Computed values

## orthorhombic BaHo<sub>2</sub>NiO<sub>5</sub> [Immm, no. 71]
r2SCAN results
cell volume per atom: 13.4 Å³ per atom
experiment: volume = 13.66 Å³/atom (diffraction)

## triclinic Zr<sub>5</sub>Ge<sub>3</sub>B [P-1, no. 2]
r2SCAN results
cell volume per atom: 18.3 Å³ per atom